Calculated properties

La₂PbTiO₆ in R3̄
functional: MACE-MPA-0 (machine-learned potential)
volume: 15.3 Å³ per atom

LaSeO₃F in P1̄
functional: r2SCAN
volume: 19.5 Å³ per atom

Cd₄Hg₂Se₄TeS in Cm
functional: HSE12
volume: 29.3 Å³ per atom

YVO4 in Cmcm
functional: r2SCAN
volume: 14.9 Å³ per atom
measured: YVO4 (I41/amd): volume = 13.28 Å³/atom (diffraction)